orthorhombic Co$_2$Sc$_2$Se$_5$ (Cmc2$_1$, no. 36) | r2SCAN+rVV10 | volume 22.6 Å³/atom
hexagonal ZrO$_2$ (P$\bar{6}$2m, no. 189) | r2SCAN | bulk modulus 278 GPa; vs observed: ZrO2 (P21/c): bulk modulus 159 GPa (powder, 298 K, synchrotron X-ray diffraction under hydrostatic pressure)